As measured, unstrained SnPd2Sc (Fm-3m) has a volume of 17.19 Å³/atom (diffraction). rev-vdW-DF2 predicts that Heusler SnPd<sub>2</sub>Sc (+2% uniaxial strain parallel to [001]) has a V/N of 18.0 Å^3/atom. Measurements on unstrained AlAs (zinc blende, F-43m) find a highest zone-centre phonon of 363 cm⁻¹ (Raman). DFT-HSE06 predicts that B8 AlAs ((0001) in-plane biaxial strain of +2.4%) (remark: without LO-TO splitting) has a highest phonon wavenumber at q = 0 (without LO–TO splitting) of 416 1/cm. AM05 predicts that D019 Ir<sub>3</sub>W has a calculated bandgap of 0.00 eV. DFT-r2SCAN predicts that BiIn<sub>2</sub>LiI<sub>6</sub> [R3] has a V/N of 45.6 Å^3/atom. DFT-HSE06 gives RuAuSn4 [P4/mmm] a lowest zone-center optical phonon frequency (negative if imaginary) of 72.55 1/cm. DFT-HSE06 gives ordered Cd<sub>0.5</sub>Zn<sub>0.5</sub>Se<sub>0.5</sub>Te<sub>0.5</sub> [I2<sub>1</sub>2<sub>1</sub>2<sub>1</sub>] (external pressure of 8 GPa) a lowest zone-center optical phonon frequency (negative if imaginary) of 28.09 1/cm. DFT-HSE06 gives AgKC<sub>2</sub> [P4/mmm] ((110) in-plane biaxial strain of -1.5%) a lattice strain perpendicular to the (110) planes of 0.421 %. DFT-PBEsol predicts that AlScCO [P6<sub>3</sub>mc] (+0.8% uniaxial strain parallel to [1-100]) (remark: without LO-TO splitting) has a highest phonon wavenumber at q = 0 (without LO–TO splitting) of 803 1/cm.